HSE06 run on NbCrTe5 (010) (P21/m, #11), thickness t = 7.6 Å finished: DOS within ~0.2 eV of EF = 0.174 states/eV per atom, spin polarization near EF = -4.14 %, highest spin moment of any atom = 3.361 Bohr magnetons
SCAN run on carbon (Fd-3m, #227) finished: atomic volume = 6 Å³ per atom [observed: volume = 5.67 Å³/atom (293 K, diffraction)]
r²SCAN run on IrPt2 (P-3m1), Ru substituting for Ir, 1 in 9 finished: DOS within ~0.4 eV of EF = 1.315 states/eV per atom
HSE06 run on SnGe2STe2 (P3m1) finished: computed widest gap in the density of states around EF = 0.798 eV, computed energy separation between the highest filled and lowest empty states = 0.798 eV
HSE06 run on Cd7HgS7Se (R3m), neutral S vacancy (site 1 of 7), 48-atom cell finished: computed widest gap in the density of states around EF = 1.156 eV, computed energy separation between the highest filled and lowest empty states = 1.156 eV
HSE06 run on ordered CdSn0.5Ge0.5P2 (I-4, #82) finished: computed minimum direct band gap = 1.432 eV
HLE17 run on Mg3ZnS3Te (Pm) finished: mh* (harmonic average over directions) = 0.502 m_e
PBEsol run on calcite-type titanium(III) borate, substitutional manganese on the titanium site (MnTi), 1/8 substitution finished: substitution energy = 2.2 eV
HSE06 run on Zr2Ti2N3 (001) (C2/m, #12), thickness t = 15.3 Å finished: work function = 3.5 eV
PBEsol run on U3As4 (I-43d, #220), neutral uranium-site vacancy (VU), As-rich case, periodic cell with 28 atoms finished: formation energy = 1.2 eV
PBEsol run on Fe3Co3Pt2Ni2 (P4mm, #99) finished: second-order elastic constant C13 = 219.1 GPa, second-order elastic constant C33 = 261.1 GPa, second-order elastic constant C44 = 147.7 GPa, highest spin moment of any atom = 2.790 Bohr magnetons, VRH Poisson's ratio = 0.348, polycrystalline P-wave velocity = 5.308 km s⁻¹
r2SCAN+rVV10 run on La2CoCuO6 (R-3), (11-20) surface, 8.2 Å film (remark: doubtful) finished: E_vac − E_CBM = 5.2 eV